Q: What does r2SCAN meta-GGA give for MgCd2Te3 (space group Cmc21) (-1.5% uniaxial strain along [001])?
A: The energy relative to the unstrained cell is 1.273 meV/atom and the uniaxial stress, positive in tension is -0.775 GPa.

Q: What does vdW-DF2 give for TaP (space group I41md) (-0.8% biaxial strain in the (001) plane)?
A: The lowest optical phonon at the zone centre (negative if imaginary) is 126.7 cm⁻¹.

Task: estimate the MACE-MPA-0 (machine-learned potential) result for Ga1 La1 Se2 (space group P21).
Answer: volume 25.5 Å³ per atom

Task: estimate the PET-OMat-S (machine-learned potential) result for Au2 Ga1 Ni1 (space group P4/mmm).
Answer: shear modulus (Hill average) 29.71 GPa, Young's modulus (Hill average) 83.13 GPa, elastic constant C11 180.8 GPa, elastic constant C12 108.0 GPa, elastic constant C13 125.1 GPa and elastic constant C33 156.1 GPa

Q: What does PET-OMAD-S (machine-learned potential) give for Ca2 Hg1 Rh2 (space group Immm) (in the Ca2Rh2Zn lattice)?
A: The lowest optical phonon at the zone centre (negative if imaginary) is 56.73 cm⁻¹.

Task: estimate the r2SCAN+D3(BJ)-ATM+SOC result for ThSi2-type YSi2 (space group I41/amd) (+1.5% uniaxial strain along [100]).
Answer: volume 19.0 Å³ per atom
Measurements on unstrained YSi2 (P6/mmm) find a volume of 17.71 Å³/atom (diffraction).

Q: What does DFT (PBEsol) give for Au1 Ba1 (space group P63/mmc) (in the BaIr lattice)?
A: The resistivity times mean free path, ρλ (in the basal plane) is 19.38 10⁻¹⁶ Ω m² and the resistivity times mean free path, ρλ (along c) is 12.19 10⁻¹⁶ Ω m².

Task: estimate the PBEsol+D3 result for Al1 Bi1 O4 (space group Cmmm) (remark: doubtful: the gap is so narrow that the bands may be crossed or inverted).
Answer: theoretical band gap 0.03 eV

Task: estimate the MVS result for scandium niobate (ScNbO4) (space group P21/c).
Answer: theoretical band gap 2.61 eV
In the lab, ScNbO4 (monoclinic wolframite-type, P2/c) shows a band gap of 4.8 eV (powder, UV-vis diffuse reflectance).

Q: What does DFT (PBEsol) give for Cs2 Ge1 Mg1 Te4 (space group I-42m)?
A: The lowest optical phonon at the zone centre (negative if imaginary) is 39.53 cm⁻¹.

Task: estimate the r2SCAN meta-GGA result for Be1 Cu1 In1 Se3 (space group Cm) (in the BeCuGaSe3 lattice).
Answer: theoretical band gap 0.97 eV

Task: estimate the SCAN+rVV10 result for Co1 Hf1 Sc1 (space group Ima2).
Answer: volume 17.5 Å³ per atom

Q: What does HSE06 hybrid DFT give for O2 Sc1 Y1 (space group R-3m)?
A: The volume is 16.6 Å³ per atom.

Task: estimate the optB88-vdW result for FeCo2Pt6Ni3 (space group C2/m) (remark: doubtful: it includes the strain energy of another functional's geometry).
Answer: formation energy -0.10 eV per atom

Q: What does DFT-LDA give for Ti2TaW5 (space group C2/m) (+4.5% biaxial strain in the (001) plane, other dimensions held)?
A: The density of states within about 0.2 eV of the Fermi level is 0.959 states/eV per atom.

Task: estimate the DFT (PBEsol) result for α-quartz silica.
Answer: shear modulus (Hill average) 39.49 GPa, Young's modulus (Hill average) 81.96 GPa, elastic constant C11 75.01 GPa, elastic constant C12 2.90 GPa and elastic constant C13 5.71 GPa
Measurements on it find a shear modulus of 45 GPa (quartz), a Young's modulus of 76 GPa (quartz, single crystal, whisker, along whisker axis), a C11 of 86.7 GPa (α quartz, single crystal, constant electric field), a C12 of 6.99 GPa (alpha quartz, single crystal) and a C13 of 12.009 GPa (α-quartz, single crystal, 298 K, constant electric field).